DFT results

## cubic Ag₃Hg [Pm-3m]
r2SCAN+rVV10 results
volume per atom: 18.0 Å3/atom

## PbTiCSn [P3m1]
rev-vdW-DF2 results
volume per atom: 21.3 Å3/atom

## hexagonal CaMgGeSe₃ [P-6]
PET-OMat-S (machine-learned potential) results
single-crystal elastic constant C44: 11.87 GPa
VRH Poisson's ratio: 0.334
speed of sound (longitudinal, polycrystalline): 3.945 km s⁻¹
transverse acoustic velocity v_T in polycrystalline form: 1.969 km s⁻¹
Debye temperature from elastic wave velocities: 221.2 K

## rock-salt CsCl
PBE0 results
computed lowest direct bandgap: 6.941 eV
experiment: CsCl (Pm-3m): band gap 8.0 eV

## rhombohedral NiAgCu₂ [R-3m]
GGA-PBEsol results
volume per atom: 12.5 Å3/atom

## hexagonal CoZn [P-6m2]
GGA-PBEsol results
lowest optical-branch frequency at the BZ center (negative for an imaginary mode): 134.7 cm^-1

## cubic KBaTiNbO₆ [F-43m]
rSCAN results
computed lowest direct bandgap: 2.004 eV

## monoclinic ZnV₂O₆ [C2/m], (100)-plane biaxial strain: +2.4%
GGA-PBE results
remark: doubtful: this method may have relaxed the cell to another structure than the given one
volume per atom: 13.9 Å3/atom
experiment: unstrained ZnV2O6 (C2): volume 11.07 Å³/atom (diffraction)

## trigonal InGaP₂ [P3m1], (0001)-plane biaxial strain: -1.6%
GGA-PBEsol results
remark: without LO-TO splitting
highest-frequency Γ mode without LO–TO splitting: 359 cm^-1
experiment: unstrained InGaP2 (alloy, F-43m): highest zone-centre phonon 372 cm⁻¹ (infrared transmission)

## orthorhombic Sn₃SiC₄ [Amm2], Ima2 ordering
GGA-PBE results
heat of formation: 0.60 eV/atom

## cubic AsTe [Fm-3m], (111)-plane biaxial strain: +0.5%
DFT-LDA results
volume per atom: 24.9 Å3/atom

## trigonal InGaAlAs₃ [P3m1]
r2SCAN meta-GGA results
Debye temperature from elastic wave velocities: 319.8 K

## tetragonal ZrSiO₄ [P-4m2]
GW (G0W0@PBEsol) results
computed band gap: 3.62 eV
experiment: ZrSiO4 (body-centred tetragonal, I41/amd): band gap 6.5 eV (approximate)

## pentlandite Co₉S₈
r2SCAN meta-GGA results
density of states N(E) averaged over approximately E_F ± 0.4 eV: 0.412 states/eV per atom

## tetragonal Mn₂HgTe₃ [I-4m2], spins antiparallel between neighbouring (100) planes
GGA-PBEsol results
density: 6.187 g/cc
average distance from each atom to its closest neighbor: 2.700 Å

## hexagonal PbZrTe₃ [P6₃/mmc]
GGA-PBE results
volume per atom: 32.6 Å3/atom

## Fe13Co3 [P4/mmm], -3% biaxial strain in the (001) plane
GGA-PBE results
volume per atom: 11.3 Å3/atom

## monoclinic YNbO₄ [P2/c]
GGA-PBEsol results
lowest optical-branch frequency at the BZ center (negative for an imaginary mode): 143.4 cm^-1
relative permittivity ε_r (electronic contribution, averaged over directions): 4.987
directionally averaged long-wavelength refractive index: 2.233

## hexagonal InAlSn₄P₂ [P-6m2]
rVV10 results
remark: doubtful
density of states at the Fermi level: 0.495 states/eV per atom

## Hg2Sb2Te5 [P-3m1]
PBE+D3(BJ) results
lattice parameter a: 4.318 Å
cell length c: 16.49 Å
density: 7.999 g/cc
average distance from each atom to its closest neighbor: 3.023 Å
minimum first-shell coordination distance d_min of Hg: 3.016 Å
distance from Hg to its farthest first-shell neighbor: 3.047 Å

## PbHfO3 [Pm-3m], on the lattice of PbRuO3
revPBE results
computed band gap: 2.61 eV
experiment: unstrained PbHfO3 (perovskite, Pbam): band gap 3.4 eV (optical measurement)

## tetragonal Hf₄TiWSi₂O₁₆ [P-4m2]
PET-OMat-S (machine-learned potential) results
single-crystal elastic constant C11: 179.4 GPa
single-crystal elastic constant C12: 254.3 GPa
single-crystal elastic constant C13: 141.8 GPa
single-crystal elastic constant C33: 364.3 GPa
single-crystal elastic constant C44: -74.82 GPa

## rhombohedral TaVB₂ [R-3m], same cell size and shape as TaVC₂
GGA-PBE results
density of states N(E) averaged over approximately E_F ± 0.2 eV: 0.229 states/eV per atom
mean Fermi speed: 4.950 10⁵ m/s

## trigonal CrSeTe [P3m1], [0001]–[11-20] shear strain: +1.5%
rev-vdW-DF2 results
magnetization M: 0.78 μB/atom